First-principles data

[r²SCAN] ZnAs [P1̄]: volume = 20.8 Å³/atom; vs measured: ZnAs (Pbca): volume 19.49 Å³/atom (300 K, diffraction)